Computed values

When ordered In₀.₇₅Al₀.₂₅N (Pm) is calculated with HSE06, the computed band gap is 1.32 eV.

We ran LAK on ordered Zr₀.₅Hf₀.₅O₂ (P4̄m2) (on the lattice of ZrTiO4) and found that its computed band gap is 5.05 eV.

We ran MACE-MPA-0 (machine-learned potential) on NbNa₃O₈ (I4̄2m) and found that its lowest optical phonon at the zone centre (negative if imaginary) is -33.13 cm⁻¹.

When TaTiC₂ (R3̄m) is calculated with PBEsol, the density is 10.02 g/cm³, the mean distance to the nearest neighbour is 2.181 Å, the lattice constant a is 3.099 Å, the lattice constant c is 30.22 Å and the mean distance from the Ti site to its 6 nearest neighbours is 2.173 Å.

We ran PET-OMat-S (machine-learned potential) on CdY₄As₄S (R3m) and found that its shear modulus (Hill average) is 6.18 GPa, its Young's modulus (Hill average) is 17.74 GPa, its elastic constant C11 is 53.88 GPa, its elastic constant C12 is 39.64 GPa, its elastic constant C13 is 39.04 GPa and its elastic constant C33 is 66.68 GPa.

When MgSnN2 (P3m1) is calculated with HSE03, the computed band gap is 0.53 eV. In experiments on MgSnN2 (alloy, Fm-3m), the band gap is 2.3 eV.

When SrBaF₂Cl₂ (Imma) (-0.5% uniaxial strain along [010]) is calculated with r²SCAN+D4, the electron effective mass is 0.57 m_e.

We ran GFN1-xTB (tight binding) on CuAu-ordered GaP₀.₅As₀.₅ (P4̄m2) (+0.5% uniaxial strain along [001]) and found that its volume is 23.2 Å³/atom.

We ran LDA on a sheet of WMoS3Se (-0.8% uniaxial strain in its plane, at right angles to a shortest lattice vector) (remark: doubtful) and found that its ionization potential is 6.13 eV.

We ran PBEsol on AlGaInN₃ (P3m1) and found that its shear modulus (Hill average) is 81.91 GPa, its Young's modulus (Hill average) is 211.6 GPa, its elastic constant C11 is 295.9 GPa, its elastic constant C12 is 105.3 GPa and its elastic constant C13 is 89.51 GPa.

We ran GFN1-xTB (tight binding) on ZrWS₃Se (P3m1) (remark: doubtful: it relaxed to a cell whose proportions differ from the given one's by over 8%) and found that its density of states within about 0.2 eV of the Fermi level is 0.196 states/eV per atom.

When MoWTaN₃ (P3m1) (+1% biaxial strain in the (0001) plane) is calculated with PBEsol, the density of states within about 0.2 eV of the Fermi level is 0.491 states/eV per atom.

When Ni₂AsBr (P4̄m2) (+3.6% uniaxial strain along [100]) is calculated with PBEsol, the volume is 18.2 Å³/atom.

We ran r²SCAN on Co₈Mo₂NbTa (P3m1) (+1% uniaxial strain along [1-100]) and found that its density of states within about 0.4 eV of the Fermi level is 1.116 states/eV per atom, its spin polarisation near the Fermi level is -27.81 % and its largest spin moment on one atom is 1.879 μB.

We ran PBE on rocksalt hafnium nitride (Fm3̄m) (+2.25% biaxial strain in the (001) plane) and found that its density is 13.11 g/cm³, its mean distance to the nearest neighbour is 2.255 Å, its shortest distance from N to its first shell of neighbours is 2.255 Å, its longest distance from N to its first shell of neighbours is 2.325 Å and its strain normal to the (001) plane is -0.825 %. In the lab, unstrained HfN (NaCl type, Fm-3m) shows a density of 13.8 g/cm³ (X-ray density).

When Y₂La₂Si₃ (P6̄m2) is calculated with PET-OMAD-S (machine-learned potential), the volume is 30.5 Å³/atom.